Calculated properties

Br5 Na2 Tl3, (100) slab, slab thickness of about 13 Å, indexed in the ordered cell, Tl atoms nearest the surface replaced with In; HSE12+SOC; theoretical direct gap E$_g$,dir: 3.437 eV
As2 Ba3 Bi1 Na3, (10$\bar{1}$0) slab, approximately 7 Å thick, indexed in the unit cell of the ordered structure; DFT-LDA; theoretical direct gap E$_g$,dir: 0.164 eV
rock-salt NaCl [No. 225], (001) face, 8.4-Å-thick slab; DFT (PBEsol); theoretical direct gap E$_g$,dir: 5.050 eV; vs experiment: bulk NaCl (Fm-3m): band gap = 8.9 eV
orthorhombic ordered Na$_{0.8}$Li$_{0.2}$I [No. 71], (001) face, 11.2-Å-thick slab; DFT (PBEsol); theoretical direct gap E$_g$,dir: 3.186 eV
cubic F1 N1 Sr2 [No. 227], (001) face, 10.6-Å-thick slab; HSE06 hybrid DFT; theoretical direct gap E$_g$,dir: 1.644 eV
monoclinic Bi2 In3 Sb1 Te9 [No. 8], isolated sheet, 1 ML; HISS+SOC; theoretical direct gap E$_g$,dir: 1.032 eV
cotunnite PbCl$_2$, (001) face, 19.9-Å-thick slab; DFT (PBEsol); theoretical direct gap E$_g$,dir: 2.806 eV; vs experiment: PbCl2 (Pnma): band gap = 4.86 eV (probably a direct gap, at an unstated temperature, from optical spectra, on microcrystals embedded in NaCl)
monoclinic As1 Ga1 In2 P2 [No. 8], (010) face, 6.1-Å-thick slab; HSE06 hybrid DFT; theoretical direct gap E$_g$,dir: 1.565 eV
monoclinic Pb6 S5 Te1 [No. 10], (110) face, 7.3-Å-thick slab; DFT (PBEsol); theoretical direct gap E$_g$,dir: 1.067 eV
monoclinic Ge2 Sc2 Te5 [No. 8]; HSE06 hybrid DFT; theoretical direct gap E$_g$,dir: 1.526 eV
orthorhombic F1 H2 K3 [No. 71], (100) face, 5.8-Å-thick slab; r²SCAN+rVV10; theoretical direct gap E$_g$,dir: 3.390 eV
orthorhombic Ag1 Cs2 Cu1 O4 [No. 38], (010) face, 10.4-Å-thick slab; DFT (PBEsol); theoretical direct gap E$_g$,dir: 0.972 eV